DFT results

crystal; space group; case; theory; remark; result; measured
LiScS2; R-3m; -; PBEsol; -; formation enthalpy -1.83 eV atom⁻¹; -
La2SnN2S2; P-6m2; pressurized to 1 GPa; HSE06; doubtful: the step to a band edge, which was taken from another method's bands, may not hold here; calculated energy band gap 0.00 eV; -
NbN; Fm-3m; -; rev-vdW-DF2; -; average electron speed at the Fermi level 8.538 10⁵ m/s; -
rock-salt ZnTe; Fm-3m; -; WC; -; volume per atom 22.5 Å³/atom; ZnTe (F-43m): volume = 28.22 Å³/atom (diffraction)
CoNi3GeSi3; Pm; -; GFN1-xTB (tight binding); "doubtful: it relaxed to a cell whose proportions differ from the given one's by over 8%; without LO-TO splitting"; ω_max(Γ) 343 cm⁻¹; -
CdMg; P-6m2; -; PET-OMat-S (machine-learned potential); -; volume per atom 22.0 Å³/atom; CdMg (Pmma): volume = 21.31 Å³/atom (diffraction)
alpha-BiB3O6; C2; -; PBE; without LO-TO splitting; ω_max(Γ) 1440 cm⁻¹; highest zone-centre phonon = 1484 cm⁻¹ (single crystal, 300 K, polarized infrared reflectivity)
MnI2; C2/m; -; rev-vdW-DF2; -; volume per atom 32.7 Å³/atom; -
GeSi7; I-42m; -1% biaxial strain in the (001) plane; Tersoff (force field); -; volume per atom 20.1 Å³/atom; -
TiPtSi2; Pm; +1% strain applied along the [100] axis; PBEsol; -; volume per atom 15.2 Å³/atom; -
InAlO3; C2/m; -; PBE; -; effective mass of electrons 0.26 m_0; -
MgSiN2; P3m1; +0.5% biaxial strain in the (0001) plane; PBE; without LO-TO splitting; ω_max(Γ) 1021 cm⁻¹; unstrained MgSiN2 (wurtzite-derived orthorhombic, Pna21): highest zone-centre phonon = 1026 cm⁻¹ (powder, Raman)
CoNi; Pm-3m; -; PET-OMat-S (machine-learned potential); -; volume per atom 10.9 Å³/atom; -
Ba2SI2; Ibam; under uniaxial strain of +3% in the [010] direction, other dimensions fixed; PBE; -; "strain energy 4.490 meV atom⁻¹; uniaxial stress (tension positive) 1.012 GPa"; -
Pb2SnTiO6; P4/mmm; -; MACE-MPA-0 (machine-learned potential); -; wavenumber of the lowest-lying optical phonon at the Brillouin zone centre (negative if imaginary) -166.1 cm⁻¹; -
Sn2PbSi; Pmm2; ε_biax = +1.5% in the (001) plane; LAK; doubtful; mean density of states in a window of roughly ±0.2 eV centred on E_F 0.086 states/eV per atom; -